Formula  Space group  System  measured  Theory  Remark  Result
hexagonal Sc3In  P6_3/mmc  -  a = 6.421, c = 5.183 Å (D0_19)  HSE06+D3  -  length of lattice vector a 6.269 Å; unit-cell parameter c 5.133 Å
Rb4Ge(P2S6)2  C2/c  on the r2SCAN+rVV10 structure  -  DFT-HSE06  -  computed lowest direct bandgap 3.20 eV
hcp Tc  P63/mmc  -  -  BEEF-vdW  -  C33 532 GPa; C44 119 GPa; C66 124 GPa
monoclinic CsInTe2  C2/c  -  volume 42.56 Å³/atom (293 K, diffraction)  rVV10  it relaxed far from the starting structure  cell volume per atom 43.8 Å3/atom
cubic Mn5Si3O12  Ia-3d  -  -  RPBE  -  enthalpy of formation -1.89 eV atom⁻¹
orthorhombic Cs4Ge(P2Se6)2  Pca2_1  -  volume 32.01 Å³/atom (293 K, diffraction)  HSE06+D3  -  cell volume per atom 30.4 Å3/atom
orthorhombic BaLa2In2S7  Pbam  -  -  r2SCAN+rVV10  -  energy required to separate the solid into free neutral atoms 4.98 eV atom⁻¹
K2ZnSn2Se6  P4/ncc  -  volume 29.55 Å³/atom (293 K, diffraction)  revPBE+D3  -  cell volume per atom 28.7 Å3/atom
KAsSe2  Cc  -  KAsSe2 (P1): volume 30.79 Å³/atom (diffraction)  AM05  -  cell volume per atom 33.5 Å3/atom
triclinic Ba6Al4(B6O13)(B6O14)(BO3)2  P-1  -  -  DFT-r2SCAN  -  energy required to separate the solid into free neutral atoms 6.59 eV atom⁻¹
orthorhombic CsPbBr3  Pnma  -  volume 39.66 Å³/atom (293 K, diffraction)  DFT-r2SCAN  -  cell volume per atom 40.6 Å3/atom
rhombohedral RbClO3  R3m  -  a = 6.089, c = 8.174 Å (298 K, X-ray powder diffraction)  r2SCAN+D4  -  length of lattice vector a 6.050 Å; unit-cell parameter c 8.025 Å
alpha-NbO2  -  -  electronic permittivity 7.2 (low-temperature phase (distorted rutile), in the basal plane, 298 K, IR reflectance oscillator fit)  B3LYP  -  optical permittivity ε_opt 6.88
Na2MnGe2Se6  I4/mcm  -  -  B3LYP  in its own antiferromagnetic order  total magnetic moment per atom 0.00 μ_B/atom
monoclinic Ba3V4O13  C2/c  -  static permittivity 9.6 (polycrystal, microwave dielectric measurement)  r2SCAN+rVV10  -  static dielectric constant κ 9.6
Sr(OH)2  Pnma  -  -  BLYP  -  length of lattice vector a 10.396 Å; lattice parameter b 4.006 Å; unit-cell parameter c 6.199 Å